First-principles data

Compound; Space group; System; experiment; Theory; Remark; Result
ordered Ga0.5Al1.5NAs; R3m, No. 160; -; -; PBEsol; -; density of states within about 0.4 eV of the Fermi level 0.170 states/eV per atom
SiP; -; two-dimensional crystal; -; PBEsol; -; electron affinity 4.1 eV
cubic CdF2; -; -; band gap 7.8 eV (an indirect gap, at an unstated temperature); HSE06@PBE; -; calculated band gap 4.9 eV
ordered W0.5Mo0.5S1.5Te0.5; Imm2, No. 44; S_Te[0], 24 atoms per supercell; -; PBE+D3(BJ); -; "mean outward shift of the defect site's first shell of neighbours -0.054 Å; largest shift of a host atom 0.058 Å"
PbC2O4; P-1; -; formation enthalpy -851.4 kJ/mol (298 K); LAK; doubtful: it includes the strain energy of another functional's geometry; formation energy -1.4 eV per atom
ordered Ga0.5In0.5As0.5Sb0.5 (11-20) surface; P3m1, No. 156; film 8.7 angstroms in thickness; -; MS2; doubtful: it includes the strain energy of another functional's geometry; surface energy 0.5 J/m²
ZrPtGe2; Pmn21; (100) surface, 4.1 Å film; -; MS2; -; calculated band gap 0.0 eV
Co3Pd; Imm2; -; -; SevenNet-l3i5 (machine-learned potential); -; formation energy 0.1 eV per atom
Sb2SSeTe; R3m, No. 160; -; -; PBE+D3(BJ); -; calculated smallest direct gap 0.478 eV
Hf2Mo2CN; Cmmm; B substituting for N, 1 in 4; -; LDA; -; density of states within about 0.4 eV of the Fermi level 0.602 states/eV per atom
GaAl5N3P3; P1, No. 1; -; -; PBEsol; -; "lattice constant a 3.478 Å; lattice constant b 6.512 Å; lattice constant c 8.506 Å; density 3.174 g/cm³; mean distance to the nearest neighbour 2.056 Å; mean distance from Ga to its 4 nearest neighbours 2.151 Å"
TaW; Cmmm; (010) surface, 13.7 Å film; -; PET-MAD-S 1.6 (machine-learned potential); -; surface energy 2.9 J/m²
ordered Hf0.5Zr0.5Se2; C2/m, No. 12; two-dimensional crystal, 1-layer-thick film; -; WC; doubtful: it includes the strain energy of another functional's geometry; formation energy -1.3 eV per atom
ordered GaTe0.5Se0.5; -; two-dimensional crystal; -; HSEsol; doubtful; ionization energy 5.7 eV
BaPtGe (001) surface; P213, No. 198; film 6.8 angstroms in thickness; -; PBE; -; work function 2.9 eV
CsCl-type RuAl (110) surface; -; film 4.2 angstroms in thickness; -; PBEsol; -; surface energy 2.7 J/m²
Mg2Zn; C2/m; (001) surface, 21.3 Å film; -; LDA; doubtful: it includes the strain energy of another functional's geometry; surface energy 1.0 J/m²
CrCdSTe (11-20) surface; P3m1, No. 156; film 7.6 angstroms in thickness; -; PBE; -; ionization energy 4.6 eV
GeSb2S4; -; S_Sb[0] (site 2 of 2) in a sheet, 28 atoms per supercell; -; rev-vdW-DF2; doubtful; work function 6.1 eV
L12 Fe3Ni (111) surface; -; film 4.0 angstroms in thickness; -; PBEsol; -; surface energy 2.5 J/m²
ScInO3; R-3, No. 148; -; -; r2SCAN+rVV10; -; lowest optical phonon at the zone centre (negative if imaginary) 144.8 cm⁻¹
HfSSe; P3m1, No. 156; Se_S[0], 27-atom supercell, elemental reference states; -; optB88-vdW; doubtful: it includes the strain energy of another functional's geometry; formation energy 0.7 eV
Al2GaP2As; P3m1, No. 156; V_Ga[0], 24-atom supercell, elemental reference states; -; rSCAN; doubtful: it includes the strain energy of another functional's geometry; formation energy 4.1 eV
tetragonal CsAuCl3 perovskite; I4/mmm; -; volume 30.49 Å³/atom (diffraction); PBE; -; volume 33 Å³ per atom
ε-Ag3Sn (100) surface; -; film 9.8 angstroms in thickness; -; PBE; -; work function 4.4 eV
Ge7Si5; P3m1, No. 156; As_Ge (site 6 of 7), 14.3% As substitution; -; PBE; -; "lattice constant a 4.011 Å; lattice constant c 19.47 Å; mean distance from the doped site to its 4 nearest neighbours 2.469 Å; change in volume per atom 1.073 %"
MgZnO2; P3m1; N substituting for O (next to 1 Mg and 3 Zn), 2.78% N; -; PBEsol; -; "net spin moment of the cell 1 μB; largest spin moment on one atom 0.440 μB"
MoIrCuAl6 (100) surface; I4mm, No. 107; film 4.0 angstroms in thickness; -; PBE; -; work function 4.1 eV
ordered In1.5Al0.5O3; R3, No. 146; -; -; PBEsol; -; formation energy -2.0 eV per atom
BaSnO3; Imma, No. 74; -; BaSnO3 (Pm-3m): volume 13.87 Å³/atom (diffraction); PBEsol; -; volume 14 Å³ per atom
rutile VO2; P42/mnm; (100) surface, 9.1 Å film; VO2 (P21/c): work function 4.81 eV; PBEsol; -; work function 5.7 eV
GaN; P63mc, No. 186; V_N[0], 36-atom supercell at +4.5% equibiaxial strain parallel to (0001), N-rich growth conditions; -; LDA; doubtful: it includes the strain energy of another functional's geometry; formation energy 4.0 eV